Pb substituting for Ga in Ga2S2Te (space group I41md) (1 in 12) was studied in DFT (PBE), where its calculated max. energy gap near E_F equals 1.015 eV and its calculated E_gap (HOMO-LUMO) equals 0.103 eV.
The point defect Sn_Ga (site 1 of 3) in Ga3AlO6 (gallium aluminum oxide) (space group No. 146) (1 out of 12) was studied in DFT-LDA, where its calculated max. energy gap near E_F equals 2.879 eV and its calculated E_gap (HOMO-LUMO) equals 0.000 eV. In the lab, Al0.5Ga1.5O3 (alloy, monoclinic beta, C2/m) shows a band gap of 5.15 eV (film, XPS energy loss onset).
The neutral point defect V_In in ScInN2 (scandium indium nitride) (space group No. 166) (supercell of 28 atoms) was studied in DFT (r2SCAN) (remark: doubtful: the moment doesn't fit the electron count, so bands are partly filled on this k-mesh), where its calculated max. energy gap near E_F equals 2.220 eV and its calculated E_gap (HOMO-LUMO) equals 0.000 eV.
Within HSE06@PBE, Sn2SO3 (space group No. 166) is found to have a calculated max. energy gap near E_F of 3.040 eV and a calculated E_gap (HOMO-LUMO) of 3.040 eV.
A neutral N vacancy (site 5 of 8) in Si3Ge3N8 (space group Pm) (28-atom cell) was studied in DFT (PBE) (remark: doubtful: the moment doesn't fit the electron count, so bands are partly filled on this k-mesh), where its calculated max. energy gap near E_F equals 0.677 eV and its calculated E_gap (HOMO-LUMO) equals 0.000 eV.
Within DFT (PBE), rock-salt lithium hydride is found to have a calculated max. energy gap near E_F of 2.962 eV and a calculated E_gap (HOMO-LUMO) of 2.962 eV.
Within DFT (PBE), Mg2GeSiN4 (space group P21) is found to have a calculated max. energy gap near E_F of 3.467 eV and a calculated E_gap (HOMO-LUMO) of 3.467 eV.
Within DFT (PBEsol), the neutral point defect V_K in potassium fluorotitanate (K2TiF6) (space group No. 164) (supercell of 27 atoms) is found to have a calculated max. energy gap near E_F of 4.985 eV and a calculated E_gap (HOMO-LUMO) of 0.000 eV.
Within DFT (PBE), the point defect Cu_Co (4-fold site) in Co2AlO4 (cobalt aluminum oxide) (space group No. 74) (1 out of 8) (remark: doubtful: the moment doesn't fit the electron count, so bands are partly filled on this k-mesh) is found to have a calculated max. energy gap near E_F of 0.325 eV and a calculated E_gap (HOMO-LUMO) of 0.000 eV.
Within HSE06@PBE, the neutral point defect F_i in tetragonal rutile stannic oxide (supercell of 24 atoms) is found to have a calculated max. energy gap near E_F of 1.842 eV, a calculated E_gap (HOMO-LUMO) of 1.842 eV, a net μ_spin per cell of 1 Bohr magnetons and a largest local magnetic moment (spin contribution) of 0.280 Bohr magnetons. As measured, undoped SnO2 (rutile, P42/mnm) has a band gap of 3.5 eV.
MgZnO2 (magnesium zinc oxide) (space group No. 8) was studied in DFT (r2SCAN), where its calculated max. energy gap near E_F equals 2.579 eV and its calculated E_gap (HOMO-LUMO) equals 2.579 eV. As measured, Mg0.5Zn0.5O (alloy) has a band gap of 4.5 eV (film).
Within DFT (PBEsol), Na4Mg4Sb3P (space group No. 8) is found to have a calculated max. energy gap near E_F of 0.422 eV and a calculated E_gap (HOMO-LUMO) of 0.422 eV.